Simulation summary

Rb2HOCl (P21/m) was studied in r²SCAN, where its volume per atom equals 24 A^3/atom.

CdMg2Sc6Zn3 (Cmmm, orthorhombic) was studied in PBEsol, where its volume per atom equals 20 A^3/atom.

Within PBEsol, MgPtIn (F-43m) (remark: without LO-TO splitting) is found to have an ω_max(Γ) of 233 cm^-1.

Within HSE06, ordered ZnS0.6Se0.2Te0.2 (R3m, rhombohedral) ((10-10) biaxial strain, ε = -1.5%) is found to have a volume per atom of 22 A^3/atom.

B2 IrAl (Pm-3m) (-2.25% uniaxial strain along [001], other dimensions held) was studied in r²SCAN, where its density of states N(E) averaged over approximately E_F ± 0.2 eV equals 0.276 states/eV per atom, its average Fermi velocity equals 3.500 10⁵ m/s, its strain energy equals 9.153 meV atom⁻¹ and its tension-positive uniaxial stress equals -10.22 GPa.

AuB2Ti2 (Cmmm, orthorhombic) was studied in MS0 (remark: doubtful: it includes the strain energy of another functional's geometry), where its formation energy equals -0.8 eV per atom.

In the lab, unstrained Bi4GeTe7 (P-3m1) shows a band gap of 0.21 eV (powder, temperature dependence of resistivity in the intrinsic region). Within HSE06, Bi4GeTe7 (P-3m1, trigonal) ((0001) biaxial strain, ε = -2%) is found to have a calculated bandgap of 1.1 eV.

Within rev-vdW-DF2, InAl3AsSb3 (R3m) is found to have a formation energy of -0.2 eV per atom.

Within LDA, ordered PbSe0.8Te0.2 (Immm, orthorhombic) (remark: doubtful: it includes the strain energy of another functional's geometry) is found to have a formation energy of -0.5 eV per atom.

ordered In0.5Al0.5Sb (P-4m2, tetragonal) was studied in LDA (remark: without LO-TO splitting), where its ω_max(Γ) equals 326 cm^-1.

Al3CoGe2Sc3 (P-62m, hexagonal) ((10-10) biaxial strain, ε = +1.5%) was studied in PBEsol, where its density of states N(E) averaged over approximately E_F ± 0.2 eV equals 0.322 states/eV per atom, its strain energy equals 5.412 meV atom⁻¹ and its mean biaxial stress (tension positive) equals 3.380 GPa.

Within MACE-MPA-0 (machine-learned potential), AlCSc3 (Cmmm, orthorhombic) is found to have a volume per atom of 18 A^3/atom.